When NaFeAs (P4/nmm) is measured, the ordered moment is 0.17 μB (for Fe). According to PBE, NaFeAs (space group P4/nmm) has a highest spin moment of any atom of 1.823 μ_B. At the PET-MAD-S 1.6 (machine-learned potential) level, BaCu(10-10) (space group P6$_{3}$/mmc) (11.7 Å thick film) shows a surface energy γ of 0.66 J/m². According to PBE+U, NaLi$_{3}$InVO$_{6}$ (space group P1) (remark: doubtful) has a CBM effective mass of 4.52 m0. At the vdW-DF level, C49 HfSi$_{2}$(001) (space group Cmcm) (9.1 Å thick film) (remark: doubtful) shows a density of states within about 0.2 eV of the Fermi energy of 0.301 states/eV per atom.